Calculated properties

- HP3-SiS₂: SCAN calculated largest energy gap near the Fermi level 3.519 eV, calculated energy gap between occupied and unoccupied states 3.519 eV
- rhombohedral KNbO3 [R3m], Ni substituting for Nb, 25% Ni: LDA (remark: doubtful: the moment doesn't fit the electron count, so bands are partly filled on this k-mesh) calculated largest energy gap near the Fermi level 1.129 eV, calculated energy gap between occupied and unoccupied states 0.000 eV
- ordered Hg₀.₅Zn₀.₅S [Pm], neutral S monovacancy (site 2 of 6), cell size N_atoms = 24: TASK calculated largest energy gap near the Fermi level 0.905 eV, calculated energy gap between occupied and unoccupied states 0.905 eV
- K₃F₂Br [Immm]: r2SCAN+D4 calculated largest energy gap near the Fermi level 5.341 eV, calculated energy gap between occupied and unoccupied states 5.341 eV
- InS [Pnnm]: HSE06 calculated largest energy gap near the Fermi level 2.525 eV, calculated energy gap between occupied and unoccupied states 2.525 eV; vs measured: band gap = 2.07 eV (β, orthorhombic, indirect)
- InGaSSe, Si-on-Ga substitution in a sheet, 1 out of 9: HSE06 calculated largest energy gap near the Fermi level 1.802 eV, net magnetic moment of the simulation cell (spin only) 1 μ_B, maximum atom-resolved spin moment 0.055 μ_B
- GaN: sX-LDA calculated largest energy gap near the Fermi level 2.863 eV, calculated energy gap between occupied and unoccupied states 2.863 eV; vs measured: band gap = 3.4 eV (2H)
- Pb3Sn3SSe5 [P3m1]: HISS calculated largest energy gap near the Fermi level 0.484 eV, calculated energy gap between occupied and unoccupied states 0.484 eV
- hexagonal ZnTe [P6₃mc]: DD-r2SCANH calculated largest energy gap near the Fermi level 2.621 eV, calculated energy gap between occupied and unoccupied states 2.621 eV; vs measured: ZnTe (P63mc): band gap = 2.3 eV (nanostructure, micro-photoluminescence of single nanowires at room temperature)
- LiScTl₂F₆ [Fm3̄m], neutral Sc monovacancy, cell size N_atoms = 40: r2SCAN calculated largest energy gap near the Fermi level 2.550 eV, calculated energy gap between occupied and unoccupied states 0.684 eV
- Ga3Al4N7 [R-3m], Zn substituting for Al (site 2 of 2), 6.25% Zn: r2SCAN calculated largest energy gap near the Fermi level 2.792 eV, calculated energy gap between occupied and unoccupied states 0.000 eV
- Al₆NP₄As [Pm]: revTPSS calculated largest energy gap near the Fermi level 0.277 eV, calculated energy gap between occupied and unoccupied states 0.277 eV
- Na₂LiRhCl₆ [R3]: HSE06 calculated largest energy gap near the Fermi level 3.697 eV, calculated energy gap between occupied and unoccupied states 3.697 eV
- Cs₂MnF₅ [P4/mmm], Co-on-Mn substitution, 1 out of 4: HSE06 (remark: not the ground state; doubtful) calculated largest energy gap near the Fermi level 1.319 eV
- Zn₂Si₂P₃As [C2], Ge-on-As substitution, 1 out of 4: HSE03 calculated largest energy gap near the Fermi level 0.857 eV, calculated energy gap between occupied and unoccupied states 0.270 eV, net magnetic moment of the simulation cell (spin only) 0.998 μ_B, maximum atom-resolved spin moment 0.263 μ_B
- AuAgF6 [P312], Cd substituting for Ag, 1 in 6: HSE06 calculated largest energy gap near the Fermi level 1.877 eV, calculated energy gap between occupied and unoccupied states 0.000 eV
- La2PbSnO6 [R3]: r2SCAN calculated largest energy gap near the Fermi level 3.111 eV, calculated energy gap between occupied and unoccupied states 3.111 eV
- Sc2S3 [Fddd], Ti substituting for Sc (site 1 of 2), 1 in 16: PBEsol calculated largest energy gap near the Fermi level 0.644 eV, calculated energy gap between occupied and unoccupied states 0.000 eV; vs measured: Sc2S3 (Fddd): optical gap = 2.53 eV (at an unstated temperature, by diffuse reflectance, on a powder)
- BeY₃CrS₇ [P6₃], neutral S monovacancy (site 3 of 3), cell size N_atoms = 24: HSE06 (remark: not the ground state; doubtful) calculated largest energy gap near the Fermi level 1.498 eV
- Hg₂Zn₂SeTe₃ [R3m], As-on-Se substitution, 1 out of 4: HSE06 calculated largest energy gap near the Fermi level 0.479 eV, calculated energy gap between occupied and unoccupied states 0.000 eV
- TeO₃ [R3̄c]: r2SCAN0 calculated largest energy gap near the Fermi level 4.390 eV, calculated energy gap between occupied and unoccupied states 4.390 eV; vs measured: optical gap = 3.1 eV (at an unstated temperature, by diffuse reflectance)
- cubic pyrochlore Ca₂Nb₂O₇, Sb-on-Nb substitution, 1 out of 8: r2SCAN+D3(BJ) calculated largest energy gap near the Fermi level 2.089 eV, calculated energy gap between occupied and unoccupied states 2.089 eV; vs measured: undoped Ca2Nb2O7 (phase not stated): band gap = 4.3 eV (powder)
- GaAl₃PAs₃ [Amm2], Ge-on-As substitution (next to 4 Al), 1 out of 18: HSE06 calculated largest energy gap near the Fermi level 1.718 eV, calculated energy gap between occupied and unoccupied states 0.000 eV
- post-titanite CaGe₂O₅, Sn-on-Ca substitution, 1 out of 4: HSE06 calculated largest energy gap near the Fermi level 1.992 eV, calculated energy gap between occupied and unoccupied states 1.992 eV
- InGa2AlSb4 [P-42m], neutral Al vacancy, 32-atom cell: r2SCAN calculated largest energy gap near the Fermi level 0.431 eV, calculated energy gap between occupied and unoccupied states 0.000 eV
- SrBi₂O₆ [P3̄1m], Ru-on-Bi substitution, 6.25% Ru-doped: DD-RSH-CAM calculated largest energy gap near the Fermi level 4.053 eV, calculated energy gap between occupied and unoccupied states 4.053 eV, net magnetic moment of the simulation cell (spin only) 3 μ_B, maximum atom-resolved spin moment 2.013 μ_B; vs measured: undoped SrBi2O6 (P-31m): optical gap = 1.93 eV (diffuse reflectance)
- CdHgZnSe3 [P1], Ga substituting for Hg (site 2 of 2), 1 in 4: HSE06 calculated largest energy gap near the Fermi level 0.818 eV, calculated energy gap between occupied and unoccupied states 0.000 eV
- Cd₂GeSe₄ [I4̄]: HSE06 calculated largest energy gap near the Fermi level 1.910 eV, calculated energy gap between occupied and unoccupied states 1.910 eV
- MgZrRhAl [F4̄3m]: r2SCAN0 calculated largest energy gap near the Fermi level 1.678 eV, calculated energy gap between occupied and unoccupied states 1.678 eV
- CdZn₃Se₂Te₂ [Pmm2]: r2SCAN+SOC calculated largest energy gap near the Fermi level 1.063 eV, calculated energy gap between occupied and unoccupied states 1.063 eV
- C2BiO3 [C2/m]: HSE06+D3(BJ) calculated largest energy gap near the Fermi level 3.418 eV, calculated energy gap between occupied and unoccupied states 3.418 eV
- Na3TlI4 [Cmmm]: HSE06 calculated largest energy gap near the Fermi level 3.926 eV, calculated energy gap between occupied and unoccupied states 3.926 eV